At the revPBE level, cubic MgO [Fm-3m] (remark: without LO-TO splitting) shows a maximum zone-center phonon frequency (no LO-TO splitting) of 350 cm⁻¹. Experiment gives it a highest zone-centre phonon of 396.5 cm⁻¹ (rocksalt, single crystal, 295 K, infrared reflectance).